Calculated properties

ordered Mg0.5Cd0.5S0.5Te0.5 (R3m, rhombohedral), (11-20) surface plane, 6.5 Å slab / PBEsol / ionization potential: 5.74 eV
rock salt lead telluride (Fm-3m, cubic), neutral vacancy on the Te sublattice, 32-atom supercell / PBEsol / average nearest-neighbor outward relaxation at the defect site: -0.118 Å / largest host-atom relaxation distance: 0.444 Å
B1 titanium carbide, (001) surface plane, 12.9 Å slab / r2SCAN / work function φ: 4.55 eV; vs experiment: work function 3.8 eV ((001) face, experiment quoted from Oshima et al.)
Ge2SiC (Pmm2, orthorhombic), Al substitutional on C, 1/8 substitution / PBEsol / near-Fermi-level density of states (DOS, window half-width ≈ 0.4 eV): 0.187 states/eV per atom